{"compound": "Fe₂Sr₃O₅Cl₂", "space_group": "I4/mmm, No. 139", "method": "r²SCAN+U", "maximum on-site magnetic moment [μ_B]": 3.76, "spontaneous magnetization [T]": 0.00, "FM stabilisation energy against the most favourable competing order [meV per magnetic atom]": -298, "observed": "ordered moment = 4.4 μB (for Fe, at a low temperature, by neutron diffraction, on a powder)"}
{"compound": "BaTiO3", "space_group": "Cmc21", "method": "DFT (r2SCAN)", "net magnetization [μ_B/atom]": 0.00}
{"compound": "Co₂MgLi₆O₇", "space_group": "P-31m, No. 162", "system": "treated as non-magnetic", "method": "DFT (r2SCAN)", "theoretical lowest direct bandgap [eV]": 2.21}
{"compound": "lead bismuth oxybromide (PbBiO₂Br)", "space_group": "Cmcm, No. 63", "method": "r²SCANh", "net magnetization [μ_B/atom]": 0.00}
{"compound": "CaUN2", "space_group": "R-3m", "method": "DFT (r2SCAN)", "remark": "the magnetic order is undecided", "net magnetization [μ_B/atom]": 0.49}
{"compound": "Zr₅Si₃", "space_group": "I4/mcm, No. 140", "method": "DFT (r2SCAN)", "E_form [eV/atom]": -0.82, "observed": "Zr5Si3 (hexagonal, P63/mcm): formation enthalpy = -576.1 kJ/mol, or -0.7464 eV/atom"}
{"compound": "Ir₂BiSbS₂", "space_group": "P2₁, No. 4", "method": "r²SCAN+rVV10", "compression modulus [GPa]": 152}
{"compound": "Fe₂Ba₃TeO₉", "space_group": "P-3m1, No. 164", "method": "r²SCAN+U", "net magnetization [μ_B/atom]": 0.00}